| compound | symmetry | case | functional | remark | calculated direct band gap [eV] | measured |
|---|---|---|---|---|---|---|
| tetragonal Li4NH (110) surface | I4_1/a | 6.8 Å slab | HSE06@PBE | - | 2.873 | - |
| 6H-CdI2 | P3m1 | sheet, 2 layers | DFT (LDA) | - | 2.330 | CdI2 (P63mc): smallest direct gap = 3.8 eV (at an unstated temperature, by optical reflectivity, on a single crystal) |
| K4NaCl5 | C2/m | (100) surface, 12.8 Å film | DFT (LDA) | doubtful: the pseudopotential, basis or grid may have caused an error | 4.368 | - |
| rutile SnO2 | P42/mnm | - | HSE06@PBE | - | 2.475 | band gap = 3.5 eV (rutile) |
| monoclinic GaSc4N5 | C2/m | - | DFT (PBEsol) | - | 1.223 | - |
| trigonal In3PAsSb (11-20) surface | P3m1 | 8.7 Å slab | DFT (PBE) | - | 1.042 | - |
| chalcopyrite GaInP2 (110) surface | - | 6.0 Å slab | HSE06@PBE | - | 1.429 | bulk Ga0.5In0.5P (alloy, F-43m): band gap = 1.9 eV (298 K, direct, random alloy (disordered Ga/In)) |
| tetragonal SnSiO4 (100) surface | P-42_1m | 6.8 Å slab | DFT (PBE) | - | 1.968 | - |
| rhombohedral Al2CS (11-20) surface | R3m | 6.9 Å slab | hybrid DFT (HSE06) | - | 1.967 | - |
| α-SnSe | Pnma | 2D slab, 4 ML | HSE06@PBE | - | 1.274 | bulk SnSe (Pnma): smallest direct gap = 1.3 eV |
| trigonal ZnMgSe2 (11-20) surface | P3m1 | 8.2 Å slab | DFT (PBEsol) | - | 2.393 | - |
| BeGeAs2 | P3m1 | (11-20) surface, 3.8 Å film | DFT (PBEsol) | - | 1.548 | - |